Calculated properties

## Sn3SSeTe [I4mm], +2% biaxial strain in the (100) plane
DFT-PBEsol results
strain-induced change in total energy: 4.167 meV atom⁻¹
mean in-plane stress σ∥ (positive = tensile): 1.191 GPa

## Cu2InAlO4 [#164], (10-10) in-plane biaxial strain of +2%
GW (G0W0 from PBE) results
theoretical minimum direct band gap: 2.377 eV

## GaBi [Pm-3m]
DFT-r2SCAN results
enthalpy of formation: 0.25 eV/atom

## SrMgH4 [#36], P = 4 GPa
DFT-PBE results
V/N: 11.4 Å3/atom

## HfNbC2 [#74]
DFT-PBE results
electronic DOS in a window of about ±0.4 eV centered on the Fermi energy: 0.300 states/eV per atom
energy per atom referenced to the R-3m atomic arrangement: 8.451 meV atom⁻¹

## SnTiO3, sheet, at the lattice parameters of SnHfO3
DFT-PBEsol results
ionization energy: 5.19 eV

## Al2SeS [P-6m2], +1.6% biaxial strain in the (0001) plane, other dimensions held
PBE+D3(BJ) results
remark: without LO-TO splitting
highest Γ-point phonon frequency: 473 cm-1

## SiC [#156], strained +3.38% in shear between [0001] and [1-100]
DFT-PBEsol results
remark: without LO-TO splitting
highest Γ-point phonon frequency: 919 cm-1
experimental value: unstrained SiC (3C (zinc blende), F-43m): highest zone-centre phonon = 797.5 cm⁻¹ (292 K, FTIR reflectance)

## Cd3S2Se [C2]
PBE+D3 results
V/N: 23.4 Å3/atom

## MgZnCd2O4 [Cmc21], -3.6% biaxial strain in the (010) plane
DFT-r2SCAN results
cell length a: 6.535 angstrom
b-axis lattice constant: 12.55 angstrom
c: 5.288 angstrom
ρ_calc: 5.798 g/cm3
mean nearest-neighbour distance: 2.008 angstrom
smallest first-neighbour distance of oxygen: 1.937 angstrom

## Zn2SSe [P3m1], -0.8% biaxial strain in the (0001) plane
DFT-r2SCAN results
conduction-band effective mass: 0.16 mₑ

## CsCl-type ErZn, uniaxially strained by -1% along [110]
PET-OMat-S (machine-learned potential) results
V/N: 22.0 Å3/atom